We ran DFT-PBE on Hf2Ti2C3N in No. 166 (uniaxial strain ε = +1.5% along [0001]) and found that its volume is 11.3 Å3/atom.

When Bi2S3 in No. 166 is calculated with rev-vdW-DF2, the volume is 26.1 Å3/atom. Experimentally, Bi2S3 (Pnma) has a volume of 25.36 Å³/atom (diffraction).

When W3Mo2N5 in Cm is calculated with DFT-PBEsol, the volume is 10.0 Å3/atom.

We ran DFT-PBE on Cu4AlGa3O8 in P-3m1 (+2.4% biaxial strain in the (0001) plane) and found that its volume is 11.6 Å3/atom.